First-principles data

PET-OMAD-S (machine-learned potential) run on Na2CO3 (space group C2/m) finished: volume per atom = 11.5 Å³ per atom; vs measured: volume 11.52 Å³/atom (diffraction)
DFT-PBEsol run on calcium lead copper oxide (CaPbCuO₃) (space group Imm2, No. 44), at 2.5 GPa finished: volume per atom = 13.3 Å³ per atom
PET-OMAD-S (machine-learned potential) run on palladium nickel silicide (PdNiSi₂) (space group Pmn2₁, No. 31), -3.6% biaxial strain in the (010) plane finished: volume per atom = 12.9 Å³ per atom
MACE-MPA-0+D3(BJ) (machine-learned potential) run on Cu2GaAlTe4 (space group I-4) finished: volume per atom = 27.1 Å³ per atom